DFT results

[SevenNet-l3i5 (machine-learned potential)] rhombohedral lead zinc selenide PbZnSe2 [R-3m, #166]: elastic constant C11 = 65.18 GPa, elastic constant C12 = 59.19 GPa, elastic constant C13 = 45.79 GPa, elastic constant C33 = 105.6 GPa, elastic constant C44 = 16.08 GPa
[revPBE] IrAg2CuAl2 [P-4m2] (remark: doubtful): density of states within about 0.2 eV of the Fermi level = 0.358 states/eV per atom
[DFT (PBEsol)] theta-TaN [P-6m2]: density of states within about 0.2 eV of the Fermi level = 0.036 states/eV per atom, shear modulus (Hill average) = 256.7 GPa, Young's modulus (Hill average) = 624.2 GPa, elastic constant C11 = 677.7 GPa, elastic constant C12 = 220.5 GPa, elastic constant C13 = 159.4 GPa; vs expt.: TaN (ε, P-62m): Young's modulus = 575.65 GPa (293 K)
[PBE+D3(BJ)] trigonal SnTiS2Se2 [P3m1, #156], -3% biaxial strain in the (0001) plane: computed band gap = 0.0 eV
[DFT (PBE)] Cu2SiO4 [I41/amd], +2.4% biaxial strain in the (001) plane, other dimensions held: density of states within about 0.4 eV of the Fermi level = 0.225 states/eV per atom, spin polarisation near the Fermi level = -7.11 %, largest spin moment on one atom = 0.575 μB, energy relative to the unstrained cell = 18.12 meV/atom, mean in-plane stress, positive in tension = 10.20 GPa
[PET-MAD-S 1.6 (machine-learned potential)] hexagonal cesium selenide Cs2Se [P63/mmc, #194]: elastic constant C44 = 9.74 GPa
[DFT (PBEsol)] ZrHfO4 [P4/mmm], on the lattice of ZrTiO4: electron effective mass = 0.78 electron masses
[LAK] orthorhombic tantalum niobium nitride TaNbN2 [Imm2, #44]: density of states within about 0.2 eV of the Fermi level = 0.030 states/eV per atom
[r2SCAN meta-GGA] L12 Fe3Pt [Pm-3m]: density of states within about 0.2 eV of the Fermi level = 0.983 states/eV per atom, spin polarisation near the Fermi level = -70.58 %, largest spin moment on one atom = 3.058 μB; vs expt.: ordered moment = 2.7 μB (for Fe)
[DFT (PBEsol)] rock-salt HfC [Fm-3m], +2% biaxial strain in the (001) plane: lowest optical phonon at the zone centre (negative if imaginary) = 391.6 cm⁻¹
[r2SCAN meta-GGA] monoclinic Co-Au-In-Al compound Co2Au2In3Al3 [Pm, #6], +2.4% biaxial strain in the (001) plane, other dimensions held (remark: doubtful): density of states within about 0.2 eV of the Fermi level = 0.335 states/eV per atom
[DFT (PBEsol)] γ-AlH3, +2% uniaxial strain along [100] (remark: without LO-TO splitting): highest zone-center phonon = 1965 cm⁻¹
[WC] orthorhombic Pd-In compound Pd5In3 [Pbam, #55]: density of states within about 0.4 eV of the Fermi level = 0.347 states/eV per atom
[HSE06@PBE] monoclinic magnesium zinc oxide MgZn5O6 [Cm, #8], -3% uniaxial strain along [100], other dimensions held: computed smallest direct gap = 3.021 eV
[PET-OMat-S (machine-learned potential)] rhombohedral zirconium tantalum niobium nitride ZrTa2Nb2N5 [R-3m, #166]: volume = 11 Å³ per atom
[DFT (PBE)] cubic Pt-Ni-Au-Zn compound PtNiAuZn [F-43m, #216]: mean Fermi velocity = 4.685 10⁵ m/s
[r2SCAN meta-GGA] tetragonal tungsten molybdenum oxide WMoO6 [P4/nmm, #129], -0.5% biaxial strain in the (001) plane: lattice constant a = 5.268 Å, lattice constant c = 8.085 Å, density = 5.563 g/cm³, mean distance to the nearest neighbour = 1.806 Å, shortest distance from W to its first shell of neighbours = 1.737 Å, longest distance from W to its first shell of neighbours = 1.895 Å
[DFT (PBEsol)] tetragonal indium silver oxide InAgO [P-42m, #111]: formation energy = -0.2 eV per atom
[MACE-MPA-0 (machine-learned potential)] trigonal Ta2Si3C5 [P3m1, #156], +0.75% uniaxial strain along [0001]: volume = 12 Å³ per atom
[r2SCAN meta-GGA] RbYTiO4 [I4mm]: volume = 16 Å³ per atom
[SevenNet-l3i5 (machine-learned potential)] trigonal Zn2SSe [P3m1, #156]: formation energy = -0.8 eV per atom
[mBJ] monoclinic KPS3 [C2/m, #12]: hole mass (harmonic mean over directions) = 2.368 m_e
[DFT (PBEsol)] cubic barium osmium indium oxide Ba2OsInO6 [Fm-3m, #225] (remark: not the ground state): magnetic moment = 0.3 μB per atom
[SevenNet-0 (machine-learned potential)] AgAl [P-6m2]: lowest optical phonon at the zone centre (negative if imaginary) = 111.9 cm⁻¹
[SevenNet-l3i5 (machine-learned potential)] Ru4RhCo3 [Pmm2]: bulk modulus = 255 GPa
[MACE-MPA-0 (machine-learned potential)] Sb2O3 [Pccn]: volume = 19 Å³ per atom; vs expt.: volume = 16.56 Å³/atom (diffraction)
[PET-MAD-S 1.6 (machine-learned potential)] trigonal yttrium scandium gallium nitride YScGaN3 [P3m1, #156], +2% uniaxial strain along [11-20]: volume = 12 Å³ per atom
[GFN1-xTB (tight binding)] rhombohedral tin germanide SnGe4 [R3m, #160], -1.2% biaxial strain in the (010) plane: volume = 26 Å³ per atom
[MACE-MPA-0 (machine-learned potential)] rhombohedral lanthanum yttrium aluminum oxide LaYAl2O6 [R32, #155], -2.4% biaxial strain in the (0001) plane: volume = 10 Å³ per atom
[PET-OMat-S (machine-learned potential)] monoclinic H2PbCo2As2O10 [C2/m, #12]: bulk modulus = 75 GPa
[DFT (PBE)] TiSSe, 2D form, on the lattice of MoSSe: density of states within about 0.2 eV of the Fermi level = 0.374 states/eV per atom
[r2SCAN meta-GGA] cubic cesium cadmium chloride CsCdCl3 [Pm-3m, #221], on the lattice of CsCdBr3: Poisson's ratio (Hill average) = 0.222, longitudinal speed of sound in a polycrystal = 2.868 km/s, transverse speed of sound in a polycrystal = 1.715 km/s, elastic Debye temperature = 174.1 K